First-principles data

WMo<sub>3</sub>Se<sub>2</sub>Te<sub>6</sub> (P3m1, trigonal) (uniaxial strain ε = +1.5% along [0001]) was studied in rVV10, where its average transverse strain equals -0.119 %.
AgIn (C2/m, monoclinic) (-3.6% (001) biaxial strain) was studied in DFT-r2SCAN (remark: without LO-TO splitting), where its top zone-centre optical mode equals 159 1/cm.
Within PET-OMAD-S (machine-learned potential), rhombohedral Al<sub>4</sub>C<sub>3</sub> (R-3m, rhombohedral) (uniaxial strain ε = -2% along [0001]) is found to have a total energy per atom referenced to zero strain of 5.108 meV per atom and a uniaxial normal stress (compression negative) of -7.140 GPa.
Hf<sub>2</sub>Ti<sub>3</sub>CN<sub>4</sub> (C2/m, monoclinic) was studied in PET-OMat-S (machine-learned potential), where its G<sub>VRH</sub> equals 150.3 GPa, its VRH Young's modulus equals 375.7 GPa, its polycrystalline Poisson's ratio ν (Hill average) equals 0.250, its polycrystalline longitudinal sound velocity equals 7.146 km s⁻¹, its speed of sound (shear waves, polycrystal) equals 4.127 km s⁻¹ and its θ<sub>D</sub> from elastic constants equals 619.0 K.
An ultrathin sheet of SnMoS<sub>2</sub>Se<sub>2</sub> was studied in optB86b-vdW (remark: doubtful), where its average DOS within approximately ±0.2 eV of the Fermi level equals 0.383 states/eV per atom.
hexagonal Li<sub>3</sub>P was studied in DFT-r2SCAN, where its lowest zone-center optical phonon frequency (negative if imaginary) equals 132.4 1/cm.
Fe3PdN (Pm-3m) was studied in DFT-PBEsol, where its unit-cell parameter a equals 3.799 angstrom, its density ρ equals 8.719 g/cm³ and its nearest-neighbor distance averaged over all atoms equals 2.057 angstrom. Experimentally, it has a = 3.866 Å (perovskite-like, M on 1a corner site).
3R-MoSe<sub>2</sub> (R3m, rhombohedral) (-1.5% (0001) biaxial strain) was studied in LDA (VWN), where its effective mass of electrons equals 0.48 m0. As measured, MoSe2 (1H monolayer, P63/mmc) has an electron mass of 0.8 m_e (monolayer, temperature dependence of Shubnikov-de Haas oscillation amplitude).
ordered GaAs<sub>0.5</sub>P<sub>0.5</sub> (P3m1, trigonal) was studied in DFT-PBEsol, where its effective mass of electrons equals 0.09 m0.
Within DFT-PBEsol, Li3N (P6/mmm) (+1% biaxial strain in the (0001) plane, other dimensions held) is found to have a theoretical lowest direct bandgap of 1.267 eV.
Within PET-OMAD-S+D3(BJ) (machine-learned potential), Hg<sub>4</sub>GaVO<sub>8</sub> (F222, orthorhombic) (shear strain of +3.6% between the [001] and [010] directions) is found to have a total energy per atom referenced to zero strain of 0.244 meV per atom and a shearing stress of 0.163 GPa.
Within DFT-PBE, Ba<sub>2</sub>CoB<sub>6</sub>O<sub>12</sub> (R-3, rhombohedral) (remark: doubtful: it includes the strain energy of another functional's geometry) is found to have an E<sub>form</sub> of -2.48 eV per atom.
CaMnPb (P4/nmm, tetragonal) was studied in WC (remark: not the ground state), where its net magnetization equals 1.27 μB/atom.
Within GLLB-SC, MgPbZnS3 (Imm2) is found to have a harmonic average of the effective mass of holes over crystal directions of 0.367 m0.
Within vdW-DF, ordered CuCl<sub>0.25</sub>I<sub>0.75</sub> (Cm, monoclinic) is found to have a harmonic average of the effective mass of holes over crystal directions of 0.744 m0.
Fe2 Ir1 Ni4 Pd1 (Pmmm) was studied in DFT-PBEsol, where its density ρ equals 11.37 g/cm³, its nearest-neighbor distance averaged over all atoms equals 2.488 angstrom, its unit-cell parameter a equals 3.657 angstrom, its lattice parameter b equals 3.710 angstrom, its c-axis length equals 6.943 angstrom and its average distance from the Ir site to its 12 nearest neighbors equals 2.602 angstrom.